DFT results

Within MACE-MPA-0 (machine-learned potential), HfWCGe [R3m] is found to have a shear modulus (VRH average) of 62.69 GPa, an E_Hill of 166.6 GPa, an elastic stiffness coefficient c11 of 288.9 GPa, an elastic stiffness coefficient c12 of 121.0 GPa, an elastic stiffness coefficient c13 of 102.6 GPa and an elastic stiffness coefficient c33 of 240.5 GPa. Within PBE, rhombohedral Bi is found to have a shear modulus (VRH average) of 11.52 GPa, an E_Hill of 30.55 GPa, an elastic stiffness coefficient c11 of 66.09 GPa, an elastic stiffness coefficient c12 of 24.22 GPa, an elastic stiffness coefficient c13 of 19.54 GPa and an elastic stiffness coefficient c33 of 28.85 GPa. Measurements on Bi (R-3m) find a shear modulus of 12 GPa (cast), a Young's modulus of 31.7 GPa (in tension), a C11 of 63.7 GPa (trigonal, single crystal, 298 K, adiabatic), a C12 of 24.7 GPa (301 K), a C13 of 24.9 GPa (290 K, ultrasonic pulse echo overlap) and a C33 of 38.1 GPa (301 K). Within MACE-MPA-0 (machine-learned potential), the lithium manganese sulfide LiMnS2 [C2/m] (remark: not the ground state; doubtful) is found to have a shear modulus (VRH average) of 28.20 GPa, an E_Hill of 68.93 GPa, a highest Gamma-point phonon wavenumber of the calculated cell of 312.8 1/cm, a Poisson's ratio ν_H in the Hill approximation of 0.222, a longitudinal sound velocity v_l (polycrystalline) of 4.870 km/s and a polycrystalline shear wave velocity of 2.911 km/s. Within PBE, Cs2ClBr [P4mm] is found to have a shear modulus (VRH average) of 6.92 GPa, an E_Hill of 17.73 GPa, an elastic stiffness coefficient c11 of 29.68 GPa, an elastic stiffness coefficient c12 of 5.29 GPa and an elastic stiffness coefficient c13 of 5.45 GPa. Within CHGNet 0.3.0 (machine-learned potential), TiO2 [Fd-3m] is found to have a shear modulus (VRH average) of 8.06 GPa, an E_Hill of 23.59 GPa, a Poisson's ratio ν_H in the Hill approximation of 0.464, a longitudinal sound velocity v_l (polycrystalline) of 8.143 km/s, a polycrystalline shear wave velocity of 2.124 km/s and a θ_D from elastic constants of 247.7 K. When TiO2 (P42/mnm) is measured, the longitudinal speed of sound is 9.26 km/s (Voigt-Reuss-Hill average of measured elastic constants). When TiO2 (phase not stated) is measured, the Poisson's ratio is 0.28 (polycrystal, 298 K) and the Debye temperature is 760 K (limit as T approaches 0 K). When TiO2 (rutile, P42/mnm) is measured, the shear modulus is 111 GPa, the Young's modulus is 293 GPa (isotropic average) and the transverse speed of sound is 5.14 km/s (polycrystal, Hill average from single-crystal data). diamond (C) was studied in optB88-vdW, where its shear modulus (VRH average) equals 500.4 GPa, its E_Hill equals 1069 GPa, its relative energy vs. the P63/mmc polymorph equals -53.12 meV per atom, its Poisson's ratio ν_H in the Hill approximation equals 0.068 and its empirically estimated Vickers hardness equals 75.56 GPa. In experiments on C (Fd-3m), the shear modulus is 540 GPa (diamond, 298 K, polycrystalline average), the Young's modulus is 1000 GPa (diamond, 298 K), the Poisson's ratio is 0.07 (diamond, indenter) and the Knoop hardness is 8000 kgf/mm², or 78.45 GPa (diamond, natural). the indium gallium aluminum nitride InGaAlN3 [P3m1] was studied in PET-OMat-S (machine-learned potential), where its shear modulus (VRH average) equals 121.0 GPa, its E_Hill equals 300.4 GPa, its elastic stiffness coefficient c11 equals 395.7 GPa, its elastic stiffness coefficient c12 equals 120.2 GPa, its elastic stiffness coefficient c13 equals 65.65 GPa and its elastic stiffness coefficient c33 equals 443.1 GPa. Within SevenNet-0 (machine-learned potential), NaTlZn2F6 [Pmm2] is found to have a shear modulus (VRH average) of 25.58 GPa, an E_Hill of 67.66 GPa, a Poisson's ratio ν_H in the Hill approximation of 0.323, a longitudinal sound velocity v_l (polycrystalline) of 4.203 km/s, a polycrystalline shear wave velocity of 2.150 km/s and a θ_D from elastic constants of 296.4 K. Within PBE, Mg4CGe [P4/mmm] (remark: doubtful: the cell is unstable against strain in DFT) is found to have a shear modulus (VRH average) of 25.47 GPa, an E_Hill of 67.58 GPa, an elastic stiffness coefficient c11 of 126.2 GPa, an elastic stiffness coefficient c12 of 46.57 GPa, an elastic stiffness coefficient c13 of 18.61 GPa and an elastic stiffness coefficient c33 of 164.2 GPa. TlAu3NI [P3m1] was studied in PET-OMAD-S (machine-learned potential), where its shear modulus (VRH average) equals 6.60 GPa, its E_Hill equals 18.22 GPa, its elastic stiffness coefficient c11 equals 53.11 GPa, its elastic stiffness coefficient c12 equals 41.61 GPa, its elastic stiffness coefficient c13 equals 14.30 GPa and its elastic stiffness coefficient c33 equals 22.73 GPa. Within PET-OMat-S (machine-learned potential), the yttrium nickel gallium carbide YNi2Ga2C [I4/mmm] is found to have a shear modulus (VRH average) of 35.61 GPa, an E_Hill of 97.29 GPa, an elastic stiffness coefficient c11 of 142.5 GPa, an elastic stiffness coefficient c12 of 125.8 GPa, an elastic stiffness coefficient c13 of 81.14 GPa and an elastic stiffness coefficient c33 of 231.2 GPa. Within PBE, Ru2GeSi [P2_1] is found to have a shear modulus (VRH average) of 89.88 GPa and an E_Hill of 232.5 GPa. Within MACE-MPA-0 (machine-learned potential), Hf4S7Te [R3m] is found to have a shear modulus (VRH average) of 23.06 GPa, an E_Hill of 57.62 GPa, an elastic stiffness coefficient c11 of 66.51 GPa, an elastic stiffness coefficient c12 of 21.46 GPa, an elastic stiffness coefficient c13 of 22.07 GPa and an elastic stiffness coefficient c33 of 82.19 GPa. Within SevenNet-0 (machine-learned potential), the magnesium zinc tin oxide MgZnSnO4 [Imma] is found to have a shear modulus (VRH average) of 48.80 GPa and an E_Hill of 130.6 GPa. Within SevenNet-0 (machine-learned potential), the tungsten titanium silicide WTiSi2 [Pmc2_1] is found to have a shear modulus (VRH average) of 51.97 GPa, an E_Hill of 143.3 GPa, a Poisson's ratio ν_H in the Hill approximation of 0.379, a longitudinal sound velocity v_l (polycrystalline) of 5.690 km/s, a polycrystalline shear wave velocity of 2.512 km/s and a θ_D from elastic constants of 346.1 K. In4P2AsN [R3m] was studied in GFN1-xTB (tight binding), where its shear modulus (VRH average) equals 15.93 GPa, its E_Hill equals 43.94 GPa, its elastic stiffness coefficient c11 equals 91.08 GPa, its elastic stiffness coefficient c12 equals 46.63 GPa, its elastic stiffness coefficient c13 equals 42.30 GPa and its elastic stiffness coefficient c33 equals 102.2 GPa.